Simulation summary

[DFT-LDA] (100) Ni1 Rh1 surface [I41/amd], 9.0 Å film: work function Φ = 5.42 eV
[GGA-PBEsol] (11-20) Ag3 Cu2 surface [R-3m], 11.1 Å film: specific surface energy = 1.22 J/m^2
[SevenNet-0 (machine-learned potential)] Ge3 Rh5 [Pbam]: V/N = 14.5 Å³ per atom
[r2SCAN+SOC] Ag7Al [Fm-3m], Si substituting for Al, 1 in 4 (remark: doubtful: it includes the strain energy of another functional's geometry): substitutional energy = 1.04 eV
[GGA-PBEsol] (001) Sc2 Te4 Y1 surface [C2/m], 19.2 Å film: specific surface energy = 0.95 J/m^2
[DFT-LDA] CaIrO3 [Pnma], (001) surface, 7.9 Å film: D(E) averaged from about 0.2 eV below to about 0.2 eV above E_F = 0.687 states/eV per atom
[r2SCAN+SOC] (11-20) Pd5 Pt1 surface [P-6m2], 6.8 Å film: D(E) averaged from about 0.2 eV below to about 0.2 eV above E_F = 1.943 states/eV per atom
[PBEsol+D3] (110) double perovskite NaBa2O6I surface, 5.9 Å film: E_vac − E_CBM = 2.59 eV
[DFT-LDA] (010) Cd3 S2 Te1 surface [Fdd2], 12.8 Å film (remark: doubtful: it includes the strain energy of another functional's geometry): specific surface energy = 0.39 J/m^2
[Vashishta (force field)] indium(III) phosphide [P42/mnm]: V/N = 27.6 Å³ per atom [expt.: InP (F-43m): volume 25.03 Å³/atom (diffraction)]
[HSE12] (11-20) Cd1 In4 P4 Se1 surface [R3m], 6.3 Å film: E_vac − E_CBM = 4.23 eV
[HISS] (11-20) Bi1 Cl6 Co1 Rb1 surface [P312], 10.0 Å film: total magnetic moment per atom = 0.33 μB per atom
[PBEsol+DMFT] Mg5NiO6 [C2/m]: maximum PM-phase persistent d-shell moment = 1.883 μ_B, maximum instantaneous local moment of a d shell = 1.912 μ_B
[HSE] Bi1 In1 Se2 [R3m]: lattice parameter a = 4.184 Å, c lattice constant = 23.85 Å, mass density = 6.635 g/cm3, mean nearest-neighbour (NN) spacing = 2.963 Å, shortest nearest-neighbor distance = 2.883 Å
[GGA-PBEsol] Ba1 I1 O6 Rh1 [P312], neutral H in an interstitial position (H(i)), 27-atom cell: total spin moment per cell = 1 μ_B, largest local magnetic moment (spin contribution) = 0.130 μ_B
[HSE] As3 Sr5 [P63/mcm], Ge-on-As substitution (Ge(As)), 1 in 12: D(E) averaged from about 0.4 eV below to about 0.4 eV above E_F = 0.200 states/eV per atom